Computed values

According to DFT-r2SCAN, Ti2ScN (space group R-3m, rhombohedral) has a mean atomic volume of 15 Å3/atom.
According to Boltzmann equation in r²SCAN+rVV10, with Sr's mass set to 137.3, SrCaMgBi2 (space group Cmc21) (temperature: 300, mass of: Sr, mass: 137.3) has a r2SCAN Boltzmann-transport lattice thermal conductivity κ_lat at 300 K, averaged over x, y and z, with the mass of one element artificially changed of 1.54 W/(m K), a largest principal value of the r2SCAN BTE lattice thermal conductivity tensor at 300 K with the mass of one element artificially altered of 2.15 W/(m K), a lowest directional κL at 300 K (r2SCAN, phonon BTE, mass of one element altered) of 1.00 W/(m K), a κL,max/κL,min at 300 K (r²SCAN, BTE, mass of one element modified) of 2.16, a κ_lat (avg., isotopically pure, 300 K, r2SCAN-BTE, mass of one element modified) of 1.57 W/(m K) and a mean phonon Γ/ω at 300 K (r2SCAN BTE, atomic mass of one species altered) of 1.79 %.
At the DFT-r2SCAN level, C1b CoMnSb shows a bulk modulus of 103 GPa.
According to BSE on r²SCAN, Bi2SiO5 (space group Cmc21) has a linear dichroism in O K-edge XAS of 2.11 Mb and a redshift of the first oxygen K-edge peak from the conduction band onset by the Bethe-Salpeter equation of -0.4 eV.
At the r²SCAN+rVV10 level, the (100) surface of GeSbS (space group C2/m) shows a surface energy per unit area of 0.2 J/m^2.
According to DFT-r2SCAN, LiBC (space group P63/mmc) has an aa component of the lattice thermal conductivity tensor at 300 K (BTE with r2SCAN force constants) of 129.39 W/(m K), a lattice thermal cond. κ_latt ∥ b (T = 300 K, r2SCAN, Boltzmann eq.) of 129.39 W/(m K), a κL along c at 300 K (r2SCAN-BTE) of 27.11 W/(m K), a r2SCAN BTE mean free path Λ50 at 50% thermal conductivity accumulation at 300 K of 40.9 nm, an average lattice thermal conductivity κL at 300 K without isotope scattering (Boltzmann transport equation, r2SCAN) of 108.19 W/(m K) and a Γ_4ph/Γ_total of heat-carrying phonons at 300 K (r2SCAN, BTE) of 10.9 %.
According to DFT-r2SCAN, MoInO4 (space group Cmmm, orthorhombic) has a density of 6.31 g/cc and an E_hull (compound itself excluded from the hull) of 28 meV per atom.
According to r²SCAN+U, SnVO4 (space group I41md) has a bulk modulus of 229 GPa.
According to r²SCAN+U, CuKO (110) (space group I4/mmm, tetragonal) has an ionization potential of 3.1 eV.
At the r²SCAN+rVV10 level, BaSnSb2 (space group P21/m) shows a net spin moment of 0.0 μB/atom.
According to the bands' velocities (r²SCAN, with PBEsol's spin-orbit correction), ZnIr (space group P-6m2, hexagonal) has a bare plasma frequency from the r2SCAN functional, after any correction for spin-orbit effects of 6.70 eV.
According to r²SCAN+rVV10, thallium gallium diselenide (space group I4/mcm, tetragonal) has a mean atomic volume of 26 Å3/atom. As measured, TlGaSe2 (I4/mcm) has a volume of 26.01 Å³/atom (diffraction).
At the r²SCAN+U, with HSE06's ε∞ level, Al2Fe3Si3O12 (space group Ia-3d, cubic) shows a static εr of 13.
At the Boltzmann equation in r²SCAN+U level, SrCu(TeO3)2 (space group C2/c) (remark: without scattering by spins) shows a maximum-to-minimum directional phonon thermal conductivity ratio at 300 K from r²SCAN+U of 1.94, a r2SCAN+U phonon thermal conductivity at 300 K in the direction of poorest heat conduction of 1.65 W/(m K) and a directionally averaged κL at 300 K (BTE, r2SCAN+U) of 2.39 W/(m K).
According to an independent-particle absorption spectrum (r²SCAN, shifted to HSE06's gap), chalcopyrite-type zinc tin phosphide has a theoretical blueshift of the optical absorption onset from the electronic band gap of 0.04 eV, a birefringence at 589 nm of 0.029 and a real refractive index (589 nm) of 3.65.
At the a photodiode's simulation (drift-diffusion, with HSE06's gap and AMSET on r²SCAN's bands) level, TlSbP2Se6 (space group P2_1, monoclinic) shows a bandwidth (BW) as a photodiode of 0.47 GHz, a bandwidth-efficiency product (BEP) of 0.47 GHz, a photocurrent density at saturation of 55.6 A/cm² and a photodiode quantum efficiency (QE) at 355 nm of 100 %.